First-principles data

Task: estimate the GFN1-xTB (tight binding) result for AlB5N6 (P-62m).
Answer: mean atomic volume 10.2 A^3/atom

Task: estimate the B3LYP result for Hf3Si3N8 (R3, #146).
Answer: calculated min. direct gap 4.426 eV

Q: What does MACE-MPA-0 (machine-learned potential) give for CsPbBr3 (I4/mcm)?
A: The mean atomic volume is 42.3 A^3/atom.
Experimentally, CsPbBr3 (Pnma) has a volume of 39.66 Å³/atom (293 K, diffraction).

Q: What does PBE give for BaCu2SnSe4 (Ama2) (-2.4% biaxial strain in the (100) plane) (remark: doubtful)?
A: The average in-plane normal stress (+ tensile, − compressive) is -1.415 GPa.